{"compound": "hexagonal W3AlC2", "space_group": "P63/mmc, No. 194", "method": "BLYP", "remark": "doubtful: it includes the strain energy of another functional's geometry", "formation energy per atom [eV/atom]": 0.13}
{"compound": "β-mercury(II) sulfide", "measured": "volume = 25.05 Å³/atom (diffraction)", "method": "PBE", "volume [Å^3/atom]": 27.1}
{"compound": "antifluorite sodium monosulfide", "space_group": "Fm-3m, No. 225", "system": "+0.8% biaxial strain in the (001) plane", "method": "HSE06@PBE", "theoretical min. direct gap [eV]": 3.331}
{"compound": "cubic tungsten(VI) sulfide", "space_group": "Pm-3m, No. 221", "system": "+1.5% biaxial strain in the (001) plane", "method": "PBEsol", "remark": "doubtful", "total energy per atom referenced to zero strain [meV/atom]": 7.917}
{"compound": "ReAg", "space_group": "Cmmm", "method": "PBE", "volume [Å^3/atom]": 16.3}
{"compound": "trigonal Mo2ZrN3", "space_group": "P-3m1, No. 164", "method": "PBEsol", "near-Fermi-level density of states (DOS, window half-width ≈ 0.4 eV) [states/eV per atom]": 0.547}
{"compound": "cubic SnSi7", "space_group": "P-43m, No. 215", "system": "-1% biaxial strain in the (001) plane", "method": "GFN1-xTB (tight binding)", "volume [Å^3/atom]": 22.7}
{"compound": "rhombohedral HfZr2Nb2O10", "space_group": "R-3m, No. 166", "system": "-2% biaxial strain in the (0001) plane", "method": "SevenNet-0 (machine-learned potential)", "volume [Å^3/atom]": 10.8}